First-principles data

Calculations on Cu2CdGeSSe3 in Cm, No. 8 (3 GPa) with LDA (remark: doubtful: the gap is so narrow that the bands may be crossed or inverted) yield a theoretical band-gap energy of 0.1 eV.

With HISS, we obtain for CrTiTaC3 in Imm2, No. 44 a theoretical band-gap energy of 0.0 eV.

Calculations on LaTiBiO6 in P312, No. 149 (fixed LaZrBiO6 cell) with HSE06 yield a theoretical band-gap energy of 3.0 eV.

Calculations on α-Sn (strained +4.5% in shear between [110] and [001]) with HSE12s yield a theoretical band-gap energy of 0.0 eV. In experiments on unstrained Sn (α, Fd-3m), the band gap is 0.0 eV (300 K).

Calculations on zircon-type ZrSiO4 with ωB97X yield a theoretical band-gap energy of 11.8 eV. Experiment gives ZrSiO4 (I41/amd) a band gap of 7.1 eV (estimate from synchrotron-excited luminescence spectra).

Calculations on Hf2Ge in I4/mcm, No. 140 (biaxial ε∥ = -2%, (001) plane) with HISS yield a theoretical band-gap energy of 0.0 eV. When unstrained Hf2Ge (I4/mcm) is measured, the band gap is 0 eV (metallic, no gap).

With PBEsol, we obtain for TaPd2Ni in P4/mmm, No. 123 (biaxial ε∥ = -2.4%, (001) plane) a theoretical band-gap energy of 0.0 eV.

Calculations on MgHg2Cd2S5 in Imm2, No. 44 (fixed MgHg2Zn2S5 cell) with HSE06 yield a theoretical band-gap energy of 1.7 eV.

With HSE06, we obtain for SnO in Pmn21, No. 31 a theoretical band-gap energy of 2.1 eV. Measurements on SnO (P4/nmm) find a band gap of 0.7 eV (indirect, approximate).

Calculations on L11 PtCu in R-3m, No. 166 (biaxial ε∥ = +4.5%, (11-20) plane) with HSE06 yield a theoretical band-gap energy of 0.0 eV.

Calculations on Li2MgBr2Cl2 in Cmmm, No. 65 with DD-RSH-CAM yield a theoretical band-gap energy of 7.9 eV.

With MS0, we obtain for LuFCl2 in C2/c (at 16 GPa) a theoretical band-gap energy of 5.5 eV.

Calculations on NaBiS2 in R-3m, No. 166 (fixed CuBiS2 cell) with HSE06 yield a theoretical band-gap energy of 1.2 eV. As measured, NaBiS2 (alloy, Fm-3m) has a band gap of 1.4 eV (nanostructure, optical absorption).

Calculations on CdIn2SiO6 in R-3, No. 148 with sX-LDA yield a theoretical band-gap energy of 2.7 eV.

With PBEsol, we obtain for Ti5NbC3 in P31m, No. 157 a theoretical band-gap energy of 0.0 eV.

With HSE06+D3(BJ), we obtain for MoSbBi in I4/mmm, No. 139 (1 GPa) a theoretical band-gap energy of 0.0 eV.